Task: estimate the LDA result for a neutral Te-site vacancy (site 5 of 5) in monoclinic Pb4Sn3Se2Te5 (Cm) (vs. pure elements, 42 atoms/cell).
Answer: formation energy 2.2 eV

Q: What does HSEsol give for the orthorhombic TiSi(100) surface (Cmmm) (9.0 Å thick film)?
A: The density of states within about 0.2 eV of the Fermi level is 0.516 states/eV per atom.

Task: estimate the LDA result for the tetragonal ordered MgS0.8Se0.2(100) surface (I4/mmm) (3.7 Å thick film).
Answer: ionization potential 5.2 eV

Task: estimate the r²SCAN result for tetragonal Mg2TaPd9 (P4/mmm).
Answer: density of states within about 0.4 eV of the Fermi level 0.655 states/eV per atom

Q: What does HSE06 give for orthorhombic Zn2NBr (Pna21)?
A: The computed smallest direct gap is 3.342 eV.
In the lab, it shows a band gap of 3.28 eV.

Q: What does r²SCAN give for orthorhombic In4N2AsSb (Pmm2)?
A: The lattice constant a is 3.857 Å, the lattice constant b is 8.066 Å and the lattice constant c is 5.799 Å.

Task: estimate the OFR2 result for 1T-HfTe2 (P-3m1).
Answer: density of states within about 0.4 eV of the Fermi level 0.226 states/eV per atom

Q: What does HISS give for Hg substituting for Au in tetragonal Ba2Pd4AuGe3 (P-4m2) (site fraction 1/4)?
A: The density of states within about 0.4 eV of the Fermi level is 0.388 states/eV per atom.

Q: What does BEEF-vdW give for a sheet of BaPb2C2O6F2 (R-3m) (2 layers)?
A: The electron affinity is 1.9 eV.

Q: What does vdW-DF3-opt1 give for Ti6Ir5 (Cmmm)?
A: The density of states within about 0.4 eV of the Fermi level is 0.902 states/eV per atom.

Q: What does HSE06 give for As substituting for Sn in tetragonal ordered Ta0.5Nb0.5Sn2 (I4/mcm) (site fraction 1/16)?
A: The substitution energy is -0.4 eV.

Task: estimate the HSE06 result for hexagonal Pd2Ge (P-62m).
Answer: density of states within about 0.4 eV of the Fermi level 0.192 states/eV per atom

Q: What does HSE06 give for Ca6VO8 (Fm-3m)?
A: The largest spin moment on one atom is 0.875 μB.

Q: What does r²SCAN give for Ga substituting for Zn in Sr5Mg4Zn (P4/mmm) (1 in 4)?
A: The lattice constant a is 4.057 Å, the lattice constant c is 21.36 Å, the mean distance from the doped site to its 8 nearest neighbours is 3.391 Å and the change in volume per atom is 0.011 %.

Task: estimate the rMS-RPBEl result for the (11-20) surface of NbTi2SiC4 (P3m1) (8.1 Å film) (remark: doubtful: it includes the strain energy of another functional's geometry).
Answer: surface energy 1.8 J/m2

Task: estimate the rVV10 result for a neutral W-site vacancy in tetragonal FeWO4Cl (P4/nmm) (28-atom supercell) (remark: not the ground state; doubtful: the result may have an error that comes from the set-up or the analysis).
Answer: largest spin moment on one atom 2.268 μB

Q: What does r2SCAN+D3(BJ)-ATM give for a neutral S antisite on the Se site in monoclinic NaSeAsS (Cc) (vs. pure elements, 32 atoms/cell) (remark: doubtful: it includes the strain energy of another functional's geometry)?
A: The formation energy is -0.2 eV.

Q: What does HSE06 give for Si substituting for Ga (site 2 of 3) in monoclinic ordered In0.25Ga0.75Sb (Pm) (site fraction 1/12)?
A: The computed gap between filled and empty levels is 0.000 eV.

Q: What does HSE06 give for Ga substituting for Al (site 2 of 3) in monoclinic In3Al3N5P (Cm) (site fraction 1/9)?
A: The computed gap between filled and empty levels is 0.000 eV.

Task: estimate the r²SCAN result for ZnHg3S4 (P63mc).
Answer: electron effective mass 0.05 m_e

Q: What does HSE06 give for Al substituting for Ta in ferroelectric LiTaO3 (R3c) (site fraction 1/8)?
A: The computed widest gap near the Fermi level is 2.772 eV, the computed gap between filled and empty levels is 1.623 eV, the net spin moment of the cell is 2 μB and the largest spin moment on one atom is 0.531 μB.
Experimentally, undoped LiTaO3 (R3c) has a band gap of 4.6 eV.

Q: What does BEEF-vdW give for Ge substituting for B in monoclinic CsBC4N4 (C2/c) (site fraction 1/4)?
A: The computed widest gap near the Fermi level is 4.452 eV and the computed gap between filled and empty levels is 0.513 eV.

Task: estimate the r²SCAN result for MgPd2As (Cmcm).
Answer: density of states within about 0.2 eV of the Fermi level 0.350 states/eV per atom

Q: What does r²SCAN give for Ga substituting for Sn in tetragonal Cs2SnCl2At2 (I4/mmm) (site fraction 1/5)?
A: The lattice constant a is 5.601 Å, the lattice constant c is 19.29 Å, the mean distance from the doped site to its 4 nearest neighbours is 2.742 Å and the change in volume per atom is -2.184 %.